DFT results

Sn (space group P4/nmm), +1% uniaxial strain along [001] by DFT (LDA) (remark: doubtful: it relaxed to a cell whose proportions differ from the given one's by over 8%) -> atomic volume 27 A^3/atom; vs expt.: unstrained Sn (I41/amd): volume = 27.06 Å³/atom (298 K, diffraction)
In2GaAs3 (space group P3m1) by PET-OMAD-S (machine-learned potential) -> E_f -0.2 eV/atom